DFT results

Mg₅OSe₄ (Immm, No. 71) by r2SCAN+D4 => average ε∞ 5.463, zero-frequency electronic refractive index (directional average) 2.337
hexagonal La2O3 (P-3m1) by r2SCAN meta-GGA => average ε∞ 4.450, zero-frequency electronic refractive index (directional average) 2.110, birefringence n∥ − n⊥ relative to the optic axis -0.028 [measured: electronic permittivity = 4 (from refractive index squared), refractive index = 2.03 (at 589 nm, only one index listed)]
zinc indium selenide (P4̄2m, No. 111) by DFT (PBEsol) (remark: doubtful) => average ε∞ 8.298, zero-frequency electronic refractive index (directional average) 2.881 [measured: ZnIn2Se4 (I-4): electronic permittivity = 6.84 (film, nanostructure, transmittance and reflectance)]
ordered Hf₀.₅Zr₀.₅GeO₄ (I4̄m2, No. 119), (100) plane strained biaxially by +3%, remaining dimensions unchanged by r2SCAN+D3(BJ) => average ε∞ 4.166, zero-frequency electronic refractive index (directional average) 2.041
B5N2P2As (Imm2) by DFT (PBEsol) (remark: doubtful) => average ε∞ 8.746, zero-frequency electronic refractive index (directional average) 2.957
CsGaF₄ (P4/mmm, No. 123) by AK13 => average ε∞ 2.097, zero-frequency electronic refractive index (directional average) 1.448, birefringence n∥ − n⊥ relative to the optic axis -0.013
InSiO₃ (P3̄1m, No. 162) by r2SCAN+D3(BJ)-ATM => average ε∞ 3.466, zero-frequency electronic refractive index (directional average) 1.862, birefringence n∥ − n⊥ relative to the optic axis 0.025
BaSrAg4S4 (C2/m) by DFT (PBEsol) (remark: doubtful) => average ε∞ 7.897, zero-frequency electronic refractive index (directional average) 2.810
Zn₆Se₂TeS₃ (P1, No. 1) by r2SCAN meta-GGA => average ε∞ 6.209, zero-frequency electronic refractive index (directional average) 2.492
Ag₂CaPbCl₆ (R3, No. 146) by DFT (PBEsol) => average ε∞ 4.047, zero-frequency electronic refractive index (directional average) 2.012, birefringence n∥ − n⊥ relative to the optic axis -0.019
Rb₂TlInO₄ (P2/m, No. 10) by r2SCAN meta-GGA => average ε∞ 4.206, zero-frequency electronic refractive index (directional average) 2.051
Li₂TlGaTe₄ (I4̄, No. 82) by DFT (PBEsol) (remark: doubtful) => average ε∞ 8.945, zero-frequency electronic refractive index (directional average) 2.991
beta-silicon carbide by r2SCAN+D4 => average ε∞ 6.504, zero-frequency electronic refractive index (directional average) 2.550, birefringence n∥ − n⊥ relative to the optic axis 0.000 [measured: electronic permittivity = 6.52, refractive index = 2.7 (3C, 300 K); SiC (moissanite, P63mc): size of the birefringence = 0.043 (synthetic)]
RaSrO2 (R-3m) by DFT (PBEsol) => average ε∞ 4.220, zero-frequency electronic refractive index (directional average) 2.054, birefringence n∥ − n⊥ relative to the optic axis -0.006
MgLiAgTiSe₄ (I4̄, No. 82) by DFT (PBEsol) => average ε∞ 7.194, zero-frequency electronic refractive index (directional average) 2.682
RbScSe₂ (R3̄m, No. 166) by r2SCAN meta-GGA => average ε∞ 5.732, zero-frequency electronic refractive index (directional average) 2.394
GeTiO₄ (Cc, No. 9), lattice fixed to that of GeSiO₄ by DFT (PBEsol) => average ε∞ 3.268, zero-frequency electronic refractive index (directional average) 1.808
Be₃CdSe₂Te₂ (Fmm2, No. 42) by SG4 => average ε∞ 7.539, zero-frequency electronic refractive index (directional average) 2.746
NaICl₂ (P6₃/mmc, No. 194) by r2SCAN+D4 => average ε∞ 3.102, zero-frequency electronic refractive index (directional average) 1.761
Rb₄HI₂Cl (Cmmm, No. 65) by r2SCAN meta-GGA => average ε∞ 2.466, zero-frequency electronic refractive index (directional average) 1.571
pyrite-type TiO2 (Pa-3) by PBEsol+U => average ε∞ 8.152, zero-frequency electronic refractive index (directional average) 2.855, birefringence n∥ − n⊥ relative to the optic axis 0.000 [measured: TiO2 (anatase, I41/amd): refractive index = 2.56 (single crystal, at 589 nm, natural mineral); TiO2 (rutile, P42/mnm): electronic permittivity = 7 (single crystal, direction not clearly stated), size of the birefringence = 0.29 (at 589 nm)]
HgZn2Te3 (C2) by DFT (PBEsol) (remark: doubtful) => average ε∞ 15.53, κl,avg (300 K) 0.878 W/m-K, Tr(κL)/3 at 300 K with zero isotopic mass variance 0.881 W/m-K, zero-frequency electronic refractive index (directional average) 3.940
Fr₂AsOClF₄ (I4mm, No. 107) by DFT (PBEsol) => average ε∞ 2.417, zero-frequency electronic refractive index (directional average) 1.555, birefringence n∥ − n⊥ relative to the optic axis 0.016
potassium dichloroiodate (P6₃/mmc, No. 194) by DFT (PBEsol) => average ε∞ 2.713, zero-frequency electronic refractive index (directional average) 1.647, birefringence n∥ − n⊥ relative to the optic axis 0.497